formula; space group; system; experimental value; theory; calculated band gap [eV]
BaPb₄Te₄S; Immm; -; -; HSE; 1.4
VTaC₂; C2/m; (100) face, 19.4 Å thin film; -; GGA-PBEsol; 0.0
Cs₂AgIrCl₆; Fm3̄m; (110) face, 7.1 Å thin film; -; sX-LDA; 2.2
Hf5Te4; I4/m; (101) surface, 10.5 Å film; -; HSE; 0.0
CaIn₂Ir₄Sn₄; I4̄2m; (001) face, 4.8 Å thin film; -; HSE; 0.0
Sc₄Zn; I4/mmm; -; -; HSE; 0.0
IrCu; P4/nmm; (110) face, 7.7 Å thin film; -; HSE; 0.0
α-RuP₄; -; (010) face, 7.0 Å thin film; bulk RuP4 (r, CdP4 type, P21/c): band gap = 0.38 eV (powder, 300 to 500 K, thermal gap, twice the resistivity activation energy, resistivity vs temperature); r²SCAN; 0.2
Sc₂RuNi; Fm3̄m; (110) face, 6.7 Å thin film; -; HISS; 0.0
HgAlBSnO6; R3; -; -; HSE; 3.0
Sr3CoC3N3; P63/m; (0001) surface, 10.7 Å film; -; r²SCAN; 0.6
PtNiF₂; R3̄m; -; -; HSE12; 0.0
Li₂PtO₃; C2/m; -; band gap = 2.3 eV (UV-visible reflectance); HISS; 4.7
Sr₄Cu₄SOSe₂F₄; I4mm; -; -; DSH; 2.7
FeCoNi₃; I4mm; (110) face, 5.2 Å thin film; -; HSE; 0.0
Fe6GeGa; P-6m2; -; -; HSEsol; 0.0